DFT results

We ran GFN1-xTB (tight binding) on WTiS$_{2}$Se$_{2}$ in P$\bar{6}$m2, hexagonal and found that its volume is 17.7 Å^3/atom.

When LaOI (P4/nmm) is measured, the band gap is 4.82 eV (powder, diffuse reflectance). When PbFCl-type LaOI in P4/nmm is calculated with HSEsol, the theoretical energy gap is 4.73 eV.

We ran DFT-PBE on Li6SiWTe8 in P-42m and found that its enthalpy of formation is -0.50 eV/atom.

When ordered SnSe$_{0.5}$Te$_{1.5}$ in P3m1, trigonal is calculated with rev-vdW-DF2, the volume is 32.3 Å^3/atom.

When LiCuS in F$\bar{4}$3m, cubic is calculated with PET-OMAD-S (machine-learned potential) (remark: without LO-TO splitting), the highest phonon wavenumber at q = 0 (without LO–TO splitting) is 387 cm^-1.

We ran DFT-PBEsol on AgCuGa$_{2}$Se$_{4}$ in I$\bar{4}$, tetragonal (pressurized to 3 GPa) and found that its theoretical min. direct gap is 0.226 eV.

Measurements on RbCl (Fm-3m) find a volume of 35.63 Å³/atom (diffraction). When rubidium chloride in P6$_{3}$/mmc, hexagonal is calculated with MACE-MPA-0+D3(BJ) (machine-learned potential), the volume is 44.4 Å^3/atom.

When HfSi3C4 in P3m1 is calculated with DFT-r2SCAN, the hole effective mass m$_{h}$* harmonically averaged over directions is 0.412 m0.

Measurements on unstrained ZnCO3 (R-3c) find a highest zone-centre phonon of 1408 cm⁻¹ (powder, Raman). When smithsonite (zinc(II) carbonate) in R$\bar{3}$c, rhombohedral (ε$_{biax}$ = +0.8% in the (0001) plane) is calculated with DFT-r2SCAN (remark: without LO-TO splitting), the highest phonon wavenumber at q = 0 (without LO–TO splitting) is 1409 cm^-1.

When MnFeCr$_{4}$O$_{8}$ in Imm2, orthorhombic is calculated with PBE+U, the lattice parameter a is 6.091 angstrom, the length of lattice vector b is 6.106 angstrom and the cell parameter along the c axis is 8.442 angstrom.

When ordered HfSe$_{1.75}$Te$_{0.25}$ in Pm, monoclinic (ε$_{biax}$ = +3% in the (001) plane) is calculated with DFT-PBE (remark: doubtful: the gap is so narrow that the bands may be crossed or inverted), the theoretical energy gap is 0.12 eV.

We ran optB88-vdW on TiMo3N4 in P2/m (-0.8% biaxial strain in the (001) plane) and found that its theoretical energy gap is 0.00 eV.

We ran DFT-PBE on Ga5As3Sb2 in R3m (at 4 GPa) and found that its volume is 24.6 Å^3/atom.

We ran DFT (LDA) on AuScO$_{2}$ in P4/mmm, tetragonal and found that its DOS within ~0.2 eV of E$_{F}$ is 0.532 states/eV per atom and its average electron speed at the Fermi level is 3.114 10⁵ m/s.

We ran DFT-r2SCAN on Sr$_{2}$RuNbO$_{6}$ in P4/mmm, tetragonal and found that its net magnetic moment μ is 0.12 μB per atom.

We ran LAK on Al5P4As in I-4m2 and found that its volume is 21.3 Å^3/atom.

We ran PET-MAD-S 1.6 (machine-learned potential) on ordered GaAs$_{0.5}$Sb$_{0.5}$ in R3m, rhombohedral (in the In$_{2}$AsSb lattice) and found that its bulk modulus B$_{0}$ is 24 GPa.

When Rb$_{4}$TiPtCl$_{12}$ in P$\bar{3}$m1, trigonal is calculated with PET-MAD-S 1.6+D3(BJ) (machine-learned potential), the volume is 26.7 Å^3/atom.

When ordered W$_{0.75}$Mo$_{0.25}$O$_{3}$ in I4mm, tetragonal (-2.4% axial strain along [110] at fixed cross-section) is calculated with DFT-r2SCAN, the average nearest-neighbor distance is 1.809 angstrom, the minimum distance from Mo to its nearest neighbors is 1.718 angstrom and the longest Mo bond length in the first coordination shell is 1.876 angstrom.

We ran PET-OMat-S (machine-learned potential) on TiMoN2 in P3m1 (+1.2% biaxial strain in the (0001) plane) and found that its volume is 10.1 Å^3/atom.

When aluminium niobate in P$\bar{4}$m2, tetragonal is calculated with DFT-PBEsol, the theoretical energy gap is 2.24 eV.

We ran GW (G0W0 from PBE) on Al$_{3}$P$_{2}$As in P3m1, trigonal (+0.5% uniaxial deformation along [0001]) and found that its theoretical energy gap is 1.93 eV.

When Ba$_{2}$TiPbO$_{6}$ in Fm$\bar{3}$m, cubic is calculated with r2SCAN0, the theoretical min. direct gap is 3.689 eV.

We ran DFT-r2SCAN on TiMo$_{2}$SnS$_{8}$ in C2/m, monoclinic (ε$_{biax}$ = +0.8% in the (001) plane) and found that its volume is 20.8 Å^3/atom.